## intermetallic TiTaNbCo9 [P4mm], (001) in-plane biaxial strain of +2%, no out-of-plane cell relaxation
PBE results
⟨d_NN⟩: 2.569 Å
shortest bond length from Co to its first coordination sphere: 2.554 Å
distance from cobalt to the furthest atom in its first coordination sphere: 2.607 Å

## ScCd3C (scandium cadmium carbide) [Pm-3m]
PBE results
DOS within ~0.2 eV of E_F: 0.487 states/eV per atom

## MoReS3Se [P-6m2], +3% biaxial strain parallel to (0001)
PBE+D3(BJ) results
a: 3.232 Å
c lattice constant: 24.09 Å
crystallographic density D_x: 6.970 g/cc
⟨d_NN⟩: 2.427 Å
shortest bond length from S to its first coordination sphere: 2.370 Å
distance from sulfur to the furthest atom in its first coordination sphere: 2.421 Å

## ordered Al0.25In0.75P0.25Sb0.75 [R3m]
PBEsol results
computed E_gap: 0.22 eV

## YSc2In3N6 (yttrium scandium indium nitride) [C2/m]
PBEsol results
volume: 12.4 Å^3/atom

## strontium disilicide (SrSi2) [P-3m1]
PBEsol results
remark: without LO-TO splitting
highest phonon wavenumber at q = 0 (without LO–TO splitting): 416 cm⁻¹

## ZrCl4 [P2/c], -2.4% biaxial strain in the (010) plane
PBE+D3(BJ) results
remark: without LO-TO splitting
highest phonon wavenumber at q = 0 (without LO–TO splitting): 401 cm⁻¹

## In3Sb (indium antimonide) [Pmm2], (100) in-plane biaxial strain of -3.6%, no out-of-plane cell relaxation
LDA results
avg. in-plane stress (+ = tension): -5.049 GPa

## ordered Al0.25In0.25Ga0.5As [P-4m2], -2.25% uniaxial strain parallel to [110]
PBEsol results
a: 4.061 Å
c lattice constant: 23.32 Å
crystallographic density D_x: 5.020 g/cc
⟨d_NN⟩: 2.482 Å
shortest bond length from As to its first coordination sphere: 2.465 Å
distance from arsenic to the furthest atom in its first coordination sphere: 2.596 Å

## 15R-silicon carbide, +1% biaxial strain parallel to (0001)
r2SCAN results
remark: without LO-TO splitting
highest phonon wavenumber at q = 0 (without LO–TO splitting): 936 cm⁻¹
observed: unstrained SiC (15R, R3m): highest zone-centre phonon = 965 cm⁻¹ (Raman)

## intermetallic PtCu4 [R-3m]
WC results
volume: 12.3 Å^3/atom

## HfVN2 (hafnium vanadium nitride) [P4/mmm]
PET-OMat-S (machine-learned potential) results
remark: not the ground state
incompressibility: 239 GPa

## TiVO4 (titanium vanadium oxide) [I-4m2], +4.5% [110]/[001] shear strain
LDA results
net spin moment: 0.15 μ_B/atom

## Zn2GaSi (zinc gallium silicide) [Fm-3m], at a pressure of 12 GPa
PBEsol results
remark: doubtful: the k-mesh, or the interpolation on it, may be too coarse
DOS within ~0.2 eV of E_F: 0.409 states/eV per atom
average Fermi velocity: 11.38 10⁵ m/s

## beta-gallium(III) nitride, +1.2% biaxial strain parallel to (001)
LDA results
computed E_gap: 1.87 eV
observed: unstrained GaN (zincblende, F-43m): band gap = 3.3 eV (low temperature)

## CrFeB (chromium iron boride) [Fmmm]
PBE results
computed E_gap: 0.00 eV

## MgSiO3 [C2/m], +2.25% uniaxial strain along [010]
PBE results
distance from oxygen to the furthest atom in its first coordination sphere: 1.731 Å
average strain perpendicular to the loading direction: -0.644 %

## V2Al5 [P4/mbm], -0.5% biaxial strain in the (001) plane
LAK results
computed E_gap: 0.00 eV

## MoSeTe, sheet
PBEsol results
E_vac − E_VBM: 5.04 eV

## ordered PbZnS1.5Se0.5 [P3m1]
PBEsol results
crystallographic density D_x: 5.688 g/cc
⟨d_NN⟩: 2.516 Å
a: 3.971 Å
c lattice constant: 15.40 Å
mean distance between the zinc site and the 4 closest atoms: 2.396 Å

## InPS4 [I-4], +3% uniaxial strain along [100], other dimensions held
GLLB-SC results
CBM effective mass: 0.51 m0

## Cu3V2Sb4 (copper vanadium antimonide) [P6_3/mmc], -0.75% uniaxial strain parallel to [1-100]
r2SCAN results
DOS within ~0.4 eV of E_F: 0.429 states/eV per atom
total energy per atom referenced to zero strain: 0.583 meV/atom
tension-positive uniaxial stress: -1.219 GPa

## rock-salt hafnium monocarbide [Fm-3m], -2.4% biaxial strain parallel to (001)
LDA results
DOS within ~0.2 eV of E_F: 0.146 states/eV per atom

## GeBiSbTe4, free-standing 2D crystal, uniaxial strain ε_xx = +1.5%, x ∥ shortest lattice vector
PBE results
⟨d_NN⟩: 3.022 Å
height difference Δz between the highest and lowest atoms: 10.91 Å
shortest bond length from Bi to its first coordination sphere: 3.057 Å
distance from bismuth to the furthest atom in its first coordination sphere: 3.289 Å
in-plane lateral strain: -0.328 %

## FeCoPtNi [Pmm2], +0.8% uniaxial strain along [010]
vdW-DF-C09 results
volume: 12.0 Å^3/atom

## SrAl2ZrO6 (strontium aluminum zirconium oxide) [P4/mmm]
HSE06@PBE results
computed E_gap: 3.66 eV

## wurtzite aluminum arsenide
PET-OMAD-S (machine-learned potential) results
incompressibility: 70 GPa
observed: AlAs (F-43m): bulk modulus = 74 GPa (X-ray diffraction in a diamond anvil cell)

## B1 sodium bromide, -0.75% biaxial strain parallel to (111)
PBE results
computed E_gap: 4.09 eV
observed: unstrained NaBr (NaCl structure, Fm-3m): band gap = 7.5 eV

## ordered Mg0.5Zn0.5O [R-3m], +2% uniaxial strain parallel to [0001]
PBEsol results
static k value: 17.4

## MnBN2 [P-3m1], at 8 GPa
rev-vdW-DF2 results
volume: 8.7 Å^3/atom

## NbSiCSn [R3m]
PBE results
remark: doubtful: it includes the strain energy of another functional's geometry
formation energy per atom: 0.38 eV/atom

## CoFe [Amm2], +2.4% biaxial strain in the (100) plane
PBEsol results
net spin moment: 2.16 μ_B/atom
observed: unstrained Fe0.5Co0.5 (Pm-3m): saturation moment per atom = 2.42 μB (magnetization)